We ran DFT (PBE) on C54 titanium disilicide ((001) in-plane biaxial strain of +1%) and found that its calculated energy band gap is 0.00 eV. Experimentally, unstrained TiSi2 (Fddd) has a band gap of 0 eV (a metal, no gap).
When CsBiF4 (cesium bismuth fluoride) [R-3m] (applied [0001]–[1-100] shear of +0.75%) is calculated with HSE06@PBE, the calculated energy band gap is 6.08 eV.
We ran AM05 on NaLiSc2S4 (sodium lithium scandium sulfide) [P4/mmm] and found that its calculated energy band gap is 0.00 eV.
We ran DFT (PBE) on ScAl3N4 (scandium aluminum nitride) [Cm] (ordered, space group Cm, 42% unlike pairs) and found that its calculated energy band gap is 3.58 eV.
We ran DFT (PBEsol) on ideal β-cristobalite germanium oxide (+2% (110) biaxial strain, out-of-plane dimension fixed) and found that its calculated energy band gap is 1.81 eV. Experiment gives unstrained GeO2 (amorphous) an optical gap of 5.63 eV.
We ran DFT (PBE) on CsNa5S6 (cesium sodium sulfide) [Amm2] and found that its calculated energy band gap is 0.81 eV.
When α-tungstic oxide [P4/nmm] ((001) in-plane biaxial strain of -2%) is calculated with HSE06@PBE, the calculated energy band gap is 2.23 eV. Experimentally, WO3 (P21/c) has a band gap of 2.8 eV (n-type).
When cubic strontium titanium oxide [Pm-3m] (+1.5% [001] uniaxial strain, lateral dimensions fixed) is calculated with PW91, the calculated energy band gap is 1.76 eV. In the lab, unstrained SrTiO3 (perovskite, Pm-3m) shows a band gap of 3.25 eV (ellipsometry).
We ran DFT (r2SCAN) on Pb3ZrTi2O9 (lead zirconium titanium oxide) [Pmm2] ((100) in-plane biaxial strain of +2%) and found that its calculated energy band gap is 2.47 eV.
When intermetallic LaAg2 [Imma] ((010) in-plane biaxial strain of +1%) is calculated with PBEsol+D3(BJ), the calculated energy band gap is 0.00 eV.
We ran PBE0@PBE on InGaAl2N4 (indium gallium aluminum nitride) [P3m1] and found that its calculated energy band gap is 2.97 eV.
When Cd4Zn2S5Te [P3m1] is calculated with PBE0+D4, the calculated energy band gap is 1.77 eV.
When Li2ZrMoO6 (lithium zirconium molybdenum oxide) [R3] (5 GPa) is calculated with DFT (PBE), the calculated energy band gap is 2.65 eV.
We ran vdW-DF-C09 on 2H-tungsten(IV) telluride and found that its calculated energy band gap is 0.73 eV. Experiment gives WTe2 (1T', 6-layer polytype) a band gap of 0.06 eV (quantum spin Hall monolayer on bilayer graphene/6H-SiC, scanning tunneling spectroscopy).
When sphalerite zinc telluride (+3.6% (001) biaxial strain, out-of-plane dimension fixed) is calculated with WC, the calculated energy band gap is 0.56 eV. Experiment gives unstrained ZnTe (F-43m) a band gap of 2.26 eV (bulk).
We ran DFT (PBE) on CuZn7C2 (copper zinc carbide) [P4/mmm] and found that its calculated energy band gap is 0.00 eV.
We ran DFT (PBEsol) on Cd2SSe [P3m1] ((0001) in-plane biaxial strain of +2.25%) and found that its calculated energy band gap is 0.66 eV.
When KPbAs (potassium lead arsenide) [P42/mmc] is calculated with optB88-vdW, the calculated energy band gap is 0.00 eV.
When Ta5AlC6 [Pmmm] is calculated with DFT (PBE), the calculated energy band gap is 0.00 eV.
We ran PBE0 on AlBN2 [Pmm2] (at 4.5 GPa) (remark: doubtful: the step to a band edge, which was taken from another method's bands, may not hold here) and found that its calculated energy band gap is 4.69 eV.
We ran PBEsol+D3(BJ) on monoclinic sodium azide (6 GPa) and found that its calculated energy band gap is 4.29 eV.
When intermetallic Cu2In5 [I4/mmm] is calculated with DFT (PBE), the calculated energy band gap is 0.00 eV.
When Ge3S2Se [I4/mmm] is calculated with PBE0@PBE (remark: doubtful: the step to a band edge, which was taken from another method's bands, may not hold here), the calculated energy band gap is 0.00 eV.
We ran DFT (PBEsol) on TiPt2Se6 (titanium platinum selenide) [P-3m1] and found that its calculated energy band gap is 0.00 eV.
We ran hybrid DFT (HSE06) on ZrSi5N8 [F-43m] and found that its calculated energy band gap is 4.49 eV.
When a sheet of MoSeTe (+2.4% uniaxial strain in its plane, at right angles to a shortest lattice vector, other dimensions held) is calculated with HSE06@PBE, the calculated energy band gap is 1.48 eV.
We ran PBE0@PBE on InAlN2 (indium aluminum nitride) [R3m] (3 GPa) and found that its calculated energy band gap is 2.59 eV. When Al0.5In0.5N (alloy, wurtzite, P63mc) is measured, the optical gap is 2.56 eV (film, sputtered on sapphire, degenerate n-type 10^20-10^21 cm-3, Burstein-Moss shifted).
We ran DFT (PBEsol) on Pt6CuAl [P4/mmm] and found that its calculated energy band gap is 0.00 eV.
When Ga3B2P3Sb2 [R3m] (2 GPa) is calculated with DFT (r2SCAN), the calculated energy band gap is 0.00 eV.
When W2S3Se [P-3m1] ((0001) in-plane biaxial strain of +2.4%) is calculated with PBE+D3(BJ), the calculated energy band gap is 0.62 eV.
When a sheet of C is calculated with r²SCAN+D4, the calculated energy band gap is 0.00 eV.
When YRe2SiC [Cmcm] ((001) in-plane biaxial strain of +1%) is calculated with DFT (PBE), the calculated energy band gap is 0.00 eV.